{"compound": "AgMgInSe3", "space_group": "#8", "method": "a search for surface states (r2SCAN+rVV10)", "remark": "may differ on a face or cut of like energy", "computed extent of unoccupied surface states into the band gap [eV]": 0.00, "computed extension of filled surface states into the gap from the valence band edge [eV]": 0.00, "computed combined extension of occupied and unoccupied surface states into the gap [eV]": 0.00}
{"compound": "NaBiS2", "space_group": "#141", "method": "r2SCAN", "computed bandgap energy [eV]": 1.05, "expt.": "NaBiS2 (alloy, Fm-3m): band gap 1.4 eV (nanostructure, optical absorption)"}
{"compound": "LiMg14InSeS15", "space_group": "#99", "method": "HSE06", "volume per atom [A^3/atom]": 17.9}
{"compound": "Np2Te3", "space_group": "#62", "method": "r2SCAN+rVV10", "K_0 [GPa]": 52}
{"compound": "Li2Ca6YMg2Co4MnSi8O32", "space_group": "#1", "method": "r2SCAN", "remark": "the magnetic order is undecided", "magnetic moment per atom [μ_B/atom]": 0.14}
{"compound": "PdAuBi3", "space_group": "#6", "system": "(0 0 1) face, slab: large", "method": "r2SCAN", "energy of hydrogen adsorption with the regularized-restored SCAN (r²SCAN) functional [eV]": 0.28, "energy of adsorption of CO (r²SCAN meta-GGA) [eV]": -0.75, "difference in adsorption energy (H minus CO) at the r2SCAN level [eV]": 1.03}
{"compound": "Hf2V3Re", "space_group": "#194", "system": "(10-12) face", "method": "r2SCAN", "WF [eV]": 3.52}
{"compound": "ScHf2TaCo4Sb4", "space_group": "#111", "method": "r2SCAN", "elastic shear modulus [GPa]": 90, "E [GPa]": 224}